Simulation summary

PBEsol run on NiAuIn4 [P4/mmm] finished: bulk resistivity at room temperature = 6 micro-ohm cm
LDA run on cubic Mn2RuSi [F-43m, #216] (remark: doubtful) finished: D(E) averaged from about 0.2 eV below to about 0.2 eV above EF = 0.411 states/eV per atom, ⟨vF⟩ = 2.127 10⁵ m/s, spin polarization near the Fermi level = 92.35 %, largest single-site spin moment (m_max) = 2.772 μB
BEEF-vdW run on trigonal NiAsTe [P3m1, #156] (remark: without LO-TO splitting) finished: top zone-centre optical mode = 226 cm⁻¹
PET-OMat-S (machine-learned potential) run on tetragonal Mo3Cr5 [P4/mmm, #123] finished: modulus of rigidity (Hill average) = 102.1 GPa, Young's modulus E in the Hill approximation = 266.4 GPa, stiffness matrix element C11 = 410.4 GPa, stiffness matrix element C12 = 127.8 GPa, stiffness matrix element C13 = 139.2 GPa, stiffness matrix element C33 = 415.2 GPa
PBEsol run on face-centered cubic Rh finished: D(E) averaged from about 0.2 eV below to about 0.2 eV above EF = 1.267 states/eV per atom, ⟨vF⟩ = 6.235 10⁵ m/s, modulus of rigidity (Hill average) = 176.0 GPa, Young's modulus E in the Hill approximation = 441.0 GPa, stiffness matrix element C11 = 473.1 GPa, stiffness matrix element C12 = 209.4 GPa [expt.: shear modulus 149 GPa, Young's modulus 372 GPa (fcc), C11 413 GPa (fcc, 300 K), C12 194 GPa (single crystal)]
r2SCAN+D3(BJ) run on hexagonal TiS2 [P63mc, #186], biaxially strained by +0.8% in the (0001) plane finished: volume per atom = 20 Å3/atom [expt.: unstrained TiS2 (C2/m): volume 39.12 Å³/atom (diffraction)]
MACE-MPA-0 (machine-learned potential) run on rhombohedral MgZn4S2Se3 [R3m, #160] finished: modulus of rigidity (Hill average) = 25.13 GPa, Young's modulus E in the Hill approximation = 65.99 GPa, stiffness matrix element C11 = 99.68 GPa, stiffness matrix element C12 = 42.23 GPa, stiffness matrix element C13 = 34.21 GPa, stiffness matrix element C33 = 108.1 GPa
LDA (VWN) run on Sc6CuP2 [P-62m] finished: calculated VBM–CBM gap = 0.0 eV